Simulation summary

compound  space group  lab value  method  remark  E_f [eV atom⁻¹]
ZrTiO4  Pmmm  ZrTiO4 (orthorhombic alpha-PbO2 type, disordered, Pbcn): formation enthalpy -2015 kJ/mol (powder, 298 K, oxide-melt solution calorimetry with tabulated oxide enthalpies)  SevenNet-0 (machine-learned potential)  -  -3.1
rhombohedral Si₃NbC₂N₂  R3m  -  DFT-r2SCAN  -  -0.1
orthorhombic NaCuIn₂Se₄  Ama2  -  SCAN  doubtful: it includes the strain energy of another functional's geometry  -0.6
trigonal VPt₂Se₃Te₃  P31m  -  r²SCAN+D3(BJ)  -  -0.4
trigonal VSnPt₂S₈  P3m1  -  r²SCAN+D3(BJ)  -  -0.6
rhombohedral InGa₂Al₃P₆  R3  -  DFT-PBEsol  -  -0.4
orthorhombic Sn₃Se₄  Pbam  -  DFT-PBEsol  -  -0.4
trigonal MnCo₂Pd  P3m1  -  DFT-HSE06  doubtful: it includes the strain energy of another functional's geometry  -0.1
tetragonal Y₂TiNiSi₂  P-4m2  -  DFT-r2SCAN  -  -0.8
trigonal CaCu₂Zn₃O₆  P31m  -  DFT-PBEsol  -  -1.3
tetragonal Mg₄Ta₂Ni₃Pd₃  P4/mmm  -  r²SCAN+rVV10  -  -0.3
monoclinic Sc₄GaSeS₂  P2/m  -  DFT-r2SCAN  -  -1.7